When natalyite (NaVSi2O6) is calculated with HSEsol, the a is 9.592 Å, the lattice constant b is 8.647 Å, the unit-cell edge length c is 5.269 Å and the angle between the a and c axes is 106.75 deg. Measurements on it find a = 9.634, b = 8.741, c = 5.296 Å (on the paper's own axes).
We ran r²SCAN+D4 on pyrite-type NiS2 and found that its Ni spin moment is 1.29 Bohr magnetons. Experimentally, it has an ordered moment of 1.17 μB (for Ni, 4.2 K, neutron powder diffraction).
We ran revPBE+D3 on orthorhombic ZnAs in Pbca and found that its a is 5.605 Å, its lattice constant b is 7.181 Å and its unit-cell edge length c is 7.442 Å. When it is measured, a = 5.673, b = 7.275, c = 7.557 Å (300 K, diffraction, on the paper's own axes).
When zircon-type LuVO4 in I41/amd (geometry: r2SCAN) is calculated with DD-RSH-CAM with spin-orbit coupling, the computed Eg^dir is 5.99 eV. In experiments on it, the band gap is 3.87 eV (luminescence excitation spectra).
When hardystonite (Ca2ZnSi2O7) is calculated with RPBE, the εs is 14.2. In experiments on it, the static permittivity is 11 (polycrystal, microwave measurement).
When B2 ScPt in Pm-3m is calculated with RPBE, the a is 3.331 Å. Measurements on it find a = 3.268 Å.
When FeSi-type CoSi is calculated with optB86b-vdW, the formation enthalpy is -0.60 eV/atom. Experimentally, it has a formation enthalpy of -100.4 kJ/mol (298 K).
When monoclinic K3YF6 is calculated with r²SCAN0 (remark: without LO-TO splitting), the ω_max(Γ) is 473 cm⁻¹.